{"compound": "delafossite AgInO2", "space_group": "R-3m", "system": "-2.4% biaxial strain in the (10-10) plane", "method": "PET-OMAD-S (machine-learned potential)", "volume per atom [Å³ per atom]": 14.3, "lab value": "unstrained AgInO2 (R-3m): volume = 14.63 Å³/atom (diffraction)"}
{"compound": "In2AlAsSb2", "space_group": "Pm", "method": "CHGNet 0.3.0 (machine-learned potential)", "volume per atom [Å³ per atom]": 31.7}
{"compound": "NbAu7", "space_group": "Im-3m", "method": "MACE-MPA-0 (machine-learned potential)", "volume per atom [Å³ per atom]": 18.4}
{"compound": "SnGeTe2", "space_group": "R-3m", "system": "under biaxial strain of -0.8% in the (0001) plane", "method": "GGA-PBEsol", "volume per atom [Å³ per atom]": 28.1}
{"compound": "Na2ClBr", "space_group": "R-3m", "method": "SevenNet-0 (machine-learned potential)", "volume per atom [Å³ per atom]": 25.2}
{"compound": "silica", "space_group": "C2221", "method": "GGA-PBE", "volume per atom [Å³ per atom]": 15.7, "lab value": "volume = 15.08 Å³/atom (diffraction)"}
{"compound": "indium monotelluride", "space_group": "R3m", "method": "PBE+D3(BJ)", "volume per atom [Å³ per atom]": 35.2, "lab value": "InTe (Fm-3m): volume = 29.22 Å³/atom (diffraction)"}
{"compound": "HfGeTi2S8", "space_group": "Pmm2", "method": "rVV10", "volume per atom [Å³ per atom]": 21.9}
{"compound": "MgCd2ZnO4", "space_group": "Cm", "system": "under an applied pressure of 5 GPa", "method": "GGA-PBEsol", "volume per atom [Å³ per atom]": 13.4}
{"compound": "MoRuNi2", "space_group": "Pmmm", "method": "GGA-PBEsol", "volume per atom [Å³ per atom]": 12.3}
{"compound": "SnGe2Si3N8", "space_group": "Pm", "system": "ε_[001] = -2%, uniaxial", "method": "PET-OMat-S (machine-learned potential)", "volume per atom [Å³ per atom]": 12.1}
{"compound": "NbZrO4", "space_group": "P-4m2", "system": "+1% biaxial strain in the (100) plane", "method": "PET-OMat-S (machine-learned potential)", "volume per atom [Å³ per atom]": 11.4}
{"compound": "CuGe2SnO5", "space_group": "P3m1", "method": "DFT-LDA", "volume per atom [Å³ per atom]": 13.6}
{"compound": "Cd5ZnSSe5", "space_group": "Pm", "system": "ε_[010] = +3.6%, uniaxial", "method": "GGA-PBE", "volume per atom [Å³ per atom]": 28.4}
{"compound": "alpha-SnO", "space_group": "P4/nmm", "system": "-1.5% biaxial strain in the (001) plane", "method": "DFT-LDA", "volume per atom [Å³ per atom]": 16.3, "lab value": "unstrained SnO (P4/nmm): volume = 17.48 Å³/atom (diffraction)"}
{"compound": "Nb3Al5", "space_group": "Pmmm", "system": "under biaxial strain of -1.5% in the (001) plane", "method": "GGA-PBEsol", "volume per atom [Å³ per atom]": 15.8}